Simulation summary

We ran DFT (LDA) on Al4As3Bi (P-43m) and found that its calculated smallest valence-to-conduction band gap at the same k-point is 0.313 eV.

We ran DFT (PBEsol) on Ca4In (I4/m) and found that its average volume per atom is 35.3 Å³/atom.

When Al4NAs3 (Pmm2) is calculated with r2SCAN+D3(BJ), the average volume per atom is 18.7 Å³/atom.

We ran MS0 on La2CaTiO6 (R-3) (on the lattice of La2PbTiO6) and found that its calculated smallest valence-to-conduction band gap at the same k-point is 3.683 eV.

When Al4SiC4 (P63mc) (+2.25% uniaxial strain along [11-20]) is calculated with r2SCAN+D3(BJ)-ATM, the lowest zone-centre optic mode frequency (negative when imaginary) is 84.87 1/cm, the direction-averaged optical dielectric constant is 7.162 and the n_avg (long-wavelength limit, mean over directions) is 2.676.

When KZrPO5 (C2/c) is calculated with DFT (r2SCAN) (remark: without LO-TO splitting), the highest Γ-point phonon frequency is 1062 1/cm.

We ran TPSSh on Zn2OSe (I-42d) and found that its calculated bandgap energy is 1.39 eV.

When PdAg4Sn (C2/m) is calculated with DFT (r2SCAN), the lowest zone-centre optic mode frequency (negative when imaginary) is 68.18 1/cm.

When SbSBr (antimony sulfobromide) (C2/m) is calculated with rVV10, the calculated smallest valence-to-conduction band gap at the same k-point is 1.499 eV. Experiment gives SbSBr (Pnma) a band gap of 2.22 eV.

We ran DFT (LDA) on ordered CdBeS1.5Se0.5 (Amm2) (remark: doubtful: it includes the strain energy of another functional's geometry) and found that its formation energy is -0.78 eV per atom.

When In4SnO8 (C2/m) (-2.4% uniaxial strain along [001], other dimensions held) is calculated with DFT (r2SCAN), the static k value is 10.2.

When WPtAg (P4/nmm) (-1.2% biaxial strain in the (001) plane) is calculated with hybrid DFT (HSE06) (remark: without LO-TO splitting), the highest Γ-point phonon frequency is 225 1/cm.